[BLYP] cubic diindium trioxide: incompressibility = 131 GPa [experiment: bulk modulus = 184 GPa (powder, synchrotron XRD in diamond anvil cell at room temperature)]
[PET-OMat, Reuss's bound at 300 K, on a structure that the potential relaxed and DFT didn't] Mn5O12Si3 (space group Ia-3d, no. 230): incompressibility = 134 GPa [experiment: bulk modulus = 151.6 GPa (garnet (blythite), isothermal, high-pressure X-ray diffraction)]
[BEEF-vdW, under hydrostatic pressure] gadolinium ferrite perovskite: incompressibility = 156 GPa [experiment: bulk modulus = 182.9 GPa (orthorhombic perovskite, single crystal, high-pressure single-crystal X-ray diffraction)]
[B3LYP] indium orthoniobate (space group P2/c, no. 13): incompressibility = 176 GPa [experiment: bulk modulus = 179 GPa (wolframite)]